Simulation summary

LiLuNiPb (F-43m) ((001) in-plane biaxial strain of +1%) was studied in DFT-HSE06, where its calculated energy gap equals 0.34 eV. Within PBE0-1/3, Zr2TiS6 (P-31c) is found to have a calculated energy gap of 2.54 eV. Within r2SCAN+D3(BJ), PuOI (P4/nmm) is found to have a highest spin moment of any atom of 4.365 μB. Within DFT-HSE06, Co5AlCu (I4mm) (biaxially strained by +1.6% in the (001) plane, cell otherwise fixed) (remark: doubtful: the cells may be in different spin or electronic states, so their differences needn't come from the stated change) is found to have a density of states within about 0.2 eV of the Fermi energy of 0.228 states/eV per atom, an electron spin polarization in an energy window around E_F of 7.64 %, a highest spin moment of any atom of 2.220 μB, a strain energy E_s of -0.860 meV atom⁻¹ and an average of the two in-plane principal stresses (tension taken as positive) of 0.342 GPa. Within DD-r2SCANH, C6H10N2O4 (Ibam) (pressurized to 2 GPa) is found to have a calculated smallest direct gap of 3.606 eV. A sheet of Sb4SSeTe4 was studied in DFT-r2SCAN (remark: doubtful), where its ionisation energy equals 5.06 eV. CaCd2AsSb (P3m1) was studied in DFT-r2SCAN, where its softest optical mode frequency at q = 0 (negative if unstable) equals 55.46 cm⁻¹. Within HSE06+D3, C14H14N4O6 (P-1) (-2.4% [010] uniaxial strain) is found to have an average volume per atom of 8.9 A^3/atom. When unstrained C14H14N4O6 (P-1) is measured, the volume is 9.09 Å³/atom (100 K, diffraction). Within MVS, Zr8Au4Zn3Hg (Immm) is found to have a density of states within about 0.4 eV of the Fermi energy of 0.896 states/eV per atom. CrV3C2N2 (P-6m2) was studied in MACE-MPA-0 (machine-learned potential), where its arithmetic mean of the Voigt and Reuss shear moduli equals 115.7 GPa, its VRH Young's modulus equals 305.4 GPa, its elastic stiffness constant C11 equals 416.7 GPa, its elastic stiffness constant C12 equals 184.0 GPa, its elastic stiffness constant C13 equals 195.3 GPa and its elastic stiffness constant C33 equals 600.3 GPa. Within MN15-L, Ti3Cr5 (Im-3m) (constrained to the V3Cr5 lattice) (remark: doubtful) is found to have a total magnetic moment per atom of 0.65 μ_B/atom. LaBiS (P4/nmm) ((001) in-plane biaxial strain of -2.4%) was studied in LAK (remark: doubtful: the k-mesh, or the interpolation on it, may be too coarse), where its density of states within about 0.2 eV of the Fermi energy equals 0.084 states/eV per atom. SrNbF6 (Fm-3m) was studied in DFT-r2SCAN, where its average volume per atom equals 21.2 A^3/atom. Pu3Al (P4mm) ((001) in-plane biaxial strain of +3.6%) was studied in DFT-PBEsol, where its average volume per atom equals 19.7 A^3/atom. Within DFT-PBEsol, VMo2S4 (C2/m) is found to have a cell parameter a of 12.55 angstrom, a b-axis length of 3.149 angstrom, a c-axis lattice parameter of 5.959 angstrom, a calculated density of 5.743 g/cc, a mean NN distance of 2.372 angstrom and an angle between the a and c axes of the conventional cell of 114.3 degrees. Within DFT-r2SCAN, Pd3Cd (Pm-3m) is found to have a calculated density of 11.23 g/cc, a mean NN distance of 2.826 angstrom, a cell parameter a of 3.997 angstrom and a mean bond length between the Cd site and its 12 nearest neighbours of 2.826 angstrom. Sn4AtI7 (Cm) (constrained to the Pb4AtI7 lattice) was studied in DFT-HSE06, where its calculated energy gap equals 2.33 eV. Ta4VMn5 (P4/mmm) (+2% biaxial strain in the (001) plane) was studied in PET-OMat-S (machine-learned potential), where its strain energy E_s equals 15.92 meV atom⁻¹ and its average of the two in-plane principal stresses (tension taken as positive) equals 8.964 GPa. Within DFT-HSE06, InGa4Sb5 (Cm) is found to have a heat of formation of -0.24 eV per atom. Ru2Ni2Cu2AlGa (P4mm) was studied in DFT (LDA), where its calculated energy gap equals 0.00 eV. Pd10InHgSe2 (I4/mmm) ((001) in-plane biaxial strain of +2%) was studied in DFT-r2SCAN, where its density of states within about 0.4 eV of the Fermi energy equals 0.355 states/eV per atom. BaZrS4 (C2/c) (constrained to the BaTiS4 lattice) was studied in DFT-PBEsol (remark: doubtful), where its hole effective mass (harmonic mean over directions) equals 0.879 mₑ. Within DFT-r2SCAN, PbCd2ZnSe4 (Cm) is found to have an average volume per atom of 28.9 A^3/atom. Within DFT-r2SCAN, TiCo2As2 (P-3m1) (+1.5% axial strain along [1-100] at fixed cross-section) is found to have a density of states within about 0.2 eV of the Fermi energy of 0.746 states/eV per atom, a strain energy E_s of 2.292 meV atom⁻¹ and a σ_uniaxial (tensile > 0) of 3.648 GPa. Within DFT-HSE06, B6As5Sb (Pm) (-2% biaxial strain in the (100) plane) is found to have a d_max from As to its first coordination shell of 2.110 angstrom and a strain perpendicular to the (100) plane of 0.663 %. Within DFT-HSE06, BeHgSnSe4 (I-4) is found to have a heat of formation of -0.50 eV per atom. CsHgGaF6 (P312) was studied in DFT-r2SCAN (remark: doubtful: two programs disagree under PBEsol), where its hole effective mass (harmonic mean over directions) equals 8.914 mₑ. Ba6MgPbO2 (Fm-3m) ((001) in-plane biaxial strain of +2%) was studied in PET-MAD-S 1.6 (machine-learned potential), where its strain energy E_s equals 5.387 meV atom⁻¹ and its average of the two in-plane principal stresses (tension taken as positive) equals 1.255 GPa. Within DFT-HSE06, Ba4Pd (Pm-3m) is found to have a calculated energy gap of 0.00 eV. Within DFT-PBEsol, RbPbP (P63mc) (remark: without LO-TO splitting) is found to have a highest-frequency Γ mode without LO–TO splitting of 273 cm⁻¹. La3GeN (Pm-3m) was studied in DFT-HSE06 (remark: doubtful: it includes the strain energy of another functional's geometry), where its heat of formation equals -0.99 eV per atom. Within RPA@r2SCAN, La2FeO4 (I4/mmm) (remark: doubtful: it includes the strain energy of another functional's geometry) is found to have a heat of formation of -2.87 eV per atom.